Computed values

Within HSE06, Ru2Sr3O9 (P-1) is found to have a calculated band gap of 1.8 eV.
Cd4Se3S (Pmm2) was studied in r2SCAN+rVV10, where its net moment equals 0.0 μB/atom.
CuPdLi (P3m1) was studied in r2SCAN, where its net moment equals 0.0 μB/atom.
Ru4U2Y3(100) surface (C2/m) (slab: large) was studied in RPBE, where its adsorption energy of H by RPBE equals -0.82 eV, its adsorption energy of CO by RPBE equals -2.01 eV and its adsorption energy of H less that of CO by RPBE equals 1.19 eV.
Within r2SCAN, Al2Mg2S5 (P-3m1) is found to have a volume of 20 Å³/atom.
Within r2SCAN+rVV10, MgBa4Si2N6 (Fddd) is found to have an energy of formation of -1.2 eV/atom.
Within r2SCAN, In2Ba3O6 (Pmc21) is found to have a density of 6.63 g/cm³, an energy above competing phases of 107 meV/atom and a cohesive energy of 4.85 eV/atom.
Within r2SCAN, Y2Se3 (Fddd) is found to have a bulk modulus of 44 GPa.
Within r2SCAN, Na3AsSe3(100) surface (P213) is found to have a surface energy of 0.3 J/m2.
Ba24RhV7O40 (I-4m2) was studied in r2SCAN+U, where its largest atomic moment equals 1.88 μB and its magnetisation equals 0.09 T.
Within RPBE, the (210) surface of YPtZn (Pnma) (remark: on (210), C next to Y, H to Pt and Y) is found to have a barrier to splitting gaseous CH4 in RPBE of 1.232 eV and a transition-state energy for splitting CH4 in RPBE of 1.23 eV.
A Ge_P center in AgMoO6P (P21/c) was studied in the study of a defect (r2SCAN, against HSE06's band edges, with one trapped carrier's self-interaction removed), where its defect's formation energy in mid-gap, under the growth that favours it equals 1.62 eV.
Within r2SCAN, α-Y(10-12) surface is found to have a work function of 2.8 eV. As measured, Y (P63/mmc) has a work function of 3.1 eV (photoelectric measurement).
Within r2SCAN, a neutral v_O center in afwillite (Ca3Si2O6(OH)2·2H2O) (oxygen-rich environment) is found to have a defect formation energy of 3.6 eV.
Within the study of adsorption in HSE06+D4 (starting from r2SCAN's structures), Hf2Ba3O7(001) surface (I4/mmm) is found to have an adsorption energy of F by HSE06+D4 of 0.894 eV.
MoNb2Ti3 (P21/m) was studied in r2SCAN, where its bulk modulus equals 152 GPa.
TaGe(201) surface (P213) was studied in r2SCAN, where its surface energy equals 2.1 J/m2.
The (113) surface of W3CoB3 (Cmcm) (no spin) was studied in r2SCAN, where its surface energy equals 3.2 J/m2.
Nb4GaAlC2 (P-6m2) was studied in r2SCAN, where its energy of formation equals -0.6 eV/atom.
CuSb (P63/mmc) was studied in r2SCAN, where its spin polarisation of the current, negative for the minority spin equals 0.00 %, its lowest plasma frequency of any direction equals 7.51 eV, its highest plasma frequency of any direction equals 7.94 eV, its resistivity times mean free path equals 8.7 10⁻¹⁶ Ω m², its resistivity times mean free path, along the best axis equals 7.9 10⁻¹⁶ Ω m² and its resistivity times mean free path, along the worst axis equals 9.2 10⁻¹⁶ Ω m².
NaSn(HPO4)F (P21/c) was studied in r2SCAN+rVV10, where its net moment equals 0.0 μB/atom.
Within r2SCAN, against HSE06's band edges, a Na_Ca center in AgLaCa2F8 (I4/mmm) is found to have a defect's deepest level, from the nearer band edge of 2.24 eV, a defect's acceptor level, above the valence-band top of 2.24 eV, a defect's classical barrier to capture of 0.37 eV and a peak energy of the acceptor's emission of 1.59 eV.
Nb2Ti2SrO6 (P4/mmm) was studied in HSE06, where its volume equals 12 Å³/atom.
Within r2SCAN, Sc4PS3 (Pm-3m) is found to have a net moment of 0.0 μB/atom.
cubic Sr2Si was studied in r2SCAN, where its bulk modulus equals 31 GPa.
Cd2SiTe4 (I-4) was studied in r2SCAN, where its shear modulus equals 16 GPa and its Young's modulus equals 40 GPa.
Within r2SCAN, Ti3SiN (Cmcm) is found to have a mean energy of a set of vacancies of 2.47 eV.
Within r2SCAN, SnHf3O8(010) surface (P2) is found to have a surface energy of 1.5 J/m2.
Within r2SCAN, FeLaTeO6 (P-31c) is found to have a largest atomic moment of 3.94 μB, a magnetisation of 0.00 T and a lead of parallel spins over the best other order of -5 meV per magnetic atom.
Within r2SCAN, a neutral v_Lu center in pyrochlore Sn2Lu2O7 is found to have a change of the net moment by a vacancy of 1 μB.
Within r2SCAN+rVV10, PbAg2Te3 (Immm) is found to have a net moment of 0.0 μB/atom.
Nb4PTe4 (Pbam) was studied in r2SCAN, where its volume equals 28 Å³/atom.